First-principles data

Ba₂TiZrO₆ (space group Fm-3m, No. 225) was studied in rigid-ion Morse (force field), where its volume equals 13.7 Å³/atom.
As measured, unstrained SiO2 (quartz, P3121) has a band gap of 9.0 eV (approximate). Within HSE06@PBE, alpha-quartz SiO2 (space group P3221) (-1.2% biaxial strain in the (0001) plane) is found to have a calculated band gap of 7.59 eV.
ordered Sc₀.₂₅Ga₀.₇₅N (space group Pm-3m, No. 221) (biaxially strained by +0.5% in the (110) plane) was studied in PBEsol, where its lowest optical phonon at the zone centre (negative if imaginary) equals 128.8 cm⁻¹.
Ge3SiO8 (space group Immm) was studied in PBE, where its volume equals 9.3 Å³/atom.
ReSSe (space group P-1, No. 2) (biaxially strained by -2% in the (001) plane) was studied in LDA, where its mean electron mass equals 1.18 m_e.
Within PBEsol, a free-standing 2D crystal of molybdic oxide (under an in-plane biaxial strain of +2.25%) is found to have an electron affinity of 6.62 eV.
Within LDA, Y₆ScGaN₈ (space group C2/m, No. 12) is found to have a volume of 13.0 Å³/atom.
ordered Mg₀.₂₅Zn₀.₇₅S (space group R-3m, No. 166) was studied in PBE, where its energy of formation equals -0.73 eV/atom.
Within PBE, Na₂PdAs₂ (space group Cmcm, No. 63) is found to have a shear modulus (Hill average) of 7.45 GPa, a Young's modulus (Hill average) of 20.42 GPa, a Poisson's ratio (Hill average) of 0.371, a longitudinal speed of sound in a polycrystal of 2.907 km/s, a transverse speed of sound in a polycrystal of 1.316 km/s and an elastic Debye temperature of 154.6 K.
Within revPBE+D3(BJ), InAl₂N₂As (space group P3m1, No. 156) is found to have a density of states within about 0.2 eV of the Fermi level of 0.174 states/eV per atom.
CdZn₅O₆ (space group P31m, No. 157) was studied in PBE+D4 (remark: doubtful: it includes the strain energy of another functional's geometry), where its energy of formation equals -1.42 eV/atom.
Measurements on TaC (Fm-3m) at ambient pressure find a shear modulus of 216 GPa (room-temperature experiment of Brown et al. 1966) and a Young's modulus of 560 GPa. WC-type tantalum(IV) carbide (at a pressure of 3 GPa) was studied in PBEsol, where its density of states within about 0.2 eV of the Fermi level equals 0.798 states/eV per atom, its mean Fermi velocity equals 3.802 10⁵ m/s, its shear modulus (Hill average) equals 150.9 GPa, its Young's modulus (Hill average) equals 391.6 GPa and its enthalpy relative to the rocksalt structure equals 429.5 meV/atom.
As measured, InN (P63mc) has a volume of 15.39 Å³/atom (diffraction). indium mononitride (space group F-43m, No. 216) was studied in MS2, where its volume equals 15.5 Å³/atom.
2H-ScCuO₂ (biaxially strained by +1.6% in the (0001) plane) was studied in rigid-ion Morse (force field), where its energy relative to the unstrained cell equals 5.266 meV/atom and its mean in-plane stress, positive in tension equals 4.020 GPa.
Within PBE, ordered Ta₀.₄Nb₀.₆N (space group P-6m2, No. 187) (biaxially strained by -0.75% in the (0001) plane) (remark: without LO-TO splitting) is found to have a top optical phonon of 609 cm-1.
Within PBE0, CsRbGe2I6 (space group Pm) is found to have a calculated smallest direct gap of 3.725 eV.
Within PBE+D3(BJ), S (space group Pmma) is found to have a density of states within about 0.4 eV of the Fermi level of 0.429 states/eV per atom.
magnesium metasilicate (space group C2/m, No. 12) (biaxially strained by +1.5% in the (001) plane) was studied in PBEsol, where its hole mass (harmonic mean over directions) equals 2.646 m_e, its energy relative to the unstrained cell equals 3.764 meV/atom and its mean in-plane stress, positive in tension equals 4.233 GPa.
PdCo₃GeSi₃ (space group R3, No. 146) (biaxially strained by +2% in the (0001) plane) was studied in PET-MAD-S 1.6 (machine-learned potential), where its energy relative to the unstrained cell equals 6.517 meV/atom and its mean in-plane stress, positive in tension equals 4.399 GPa.
Within PBE, Pb₂HfTiO₆ (space group P4mm, No. 99) (remark: without LO-TO splitting) is found to have a top optical phonon of 745 cm-1.
Within r2SCAN, KLiNb2O6 (space group R3m) (+0.8% biaxial strain in the (0001) plane) is found to have a lattice constant a of 5.803 Å, a density of 3.454 g/cm³, a mean distance to the nearest neighbour of 1.929 Å, a shortest distance from O to its first shell of neighbours of 1.797 Å, a longest distance from O to its first shell of neighbours of 1.833 Å and a strain normal to the (0001) plane of -0.230 %.
Within r2SCAN, BaB2CrO6 (space group R-3) is found to have a largest spin moment on one atom of 2.350 μB.
La₂SSe₂ (space group P-6m2, No. 187) (biaxially strained by -1.5% in the (10-10) plane) was studied in PET-OMat-S+D3(BJ) (machine-learned potential), where its energy relative to the unstrained cell equals 3.391 meV/atom and its mean in-plane stress, positive in tension equals -1.082 GPa.
ordered In₀.₅Al₀.₅Sb (space group R3m, No. 160) was studied in GLLB-SC, where its calculated band gap equals 0.72 eV.